First-principles data

Compound  Space group  System  Method  Remark  Result  expt.
orthorhombic K2FeC4O4  #70  -  r2SCAN  -  a 5.540 Å; lattice parameter b 11.51 Å; c-axis lattice parameter 22.94 Å  a = 5.543, b = 11.557, c = 23.072 Å (diffraction, on the paper's own axes)
monoclinic Y6ZnTe3S2  #12  P_S defect, 1/6 substitution  r2SCAN  -  a 7.185 Å; lattice parameter b 12.40 Å; c-axis lattice parameter 7.407 Å; mean dopant-site bond length (CN = 6) 2.810 Å; relative change in volume per atom 0.392 %  -
monoclinic ordered InAs0.5Sb0.5  #6  Si_Sb defect (site 3 of 3), 1/6 substitution  r2SCAN  -  a 6.281 Å; lattice parameter b 4.432 Å; c-axis lattice parameter 13.37 Å; mean dopant-site bond length (CN = 4) 2.578 Å; relative change in volume per atom -2.315 %  -
D019 Mn3Ga  -  Na_Mn defect, 1/18 substitution  r2SCAN  not the ground state  a 5.525 Å; c-axis lattice parameter 4.471 Å; mean dopant-site bond length (CN = 12) 2.807 Å; relative change in volume per atom 2.285 %  -
tetragonal AuCu5Ga2  #139  Li_Cu defect (next to 8 Cu and 4 Ga), 1/20 substitution  r2SCAN  -  a 5.321 Å; c-axis lattice parameter 7.425 Å; mean dopant-site bond length (CN = 12) 2.689 Å; relative change in volume per atom 0.538 %  -
orthorhombic barium digermanide  -  K_Ba defect (9-fold site), 1/16 substitution  r2SCAN  -  a 9.116 Å; lattice parameter b 6.869 Å; c-axis lattice parameter 11.71 Å; mean dopant-site bond length (CN = 9) 3.525 Å; relative change in volume per atom -0.226 %  -
rhombohedral Zr3Ti3NbN7  #160  Hf_Zr defect (site 2 of 3), 16.7% Hf doping  r2SCAN  -  a 3.116 Å; c-axis lattice parameter 53.63 Å; mean dopant-site bond length (CN = 6) 2.219 Å; relative change in volume per atom -0.294 %  -
Ga3TeSeS  -  sheet  r2SCAN  -  a 3.831 Å; lattice parameter b 19.79 Å; z_max − z_min of the atomic positions 4.931 Å  -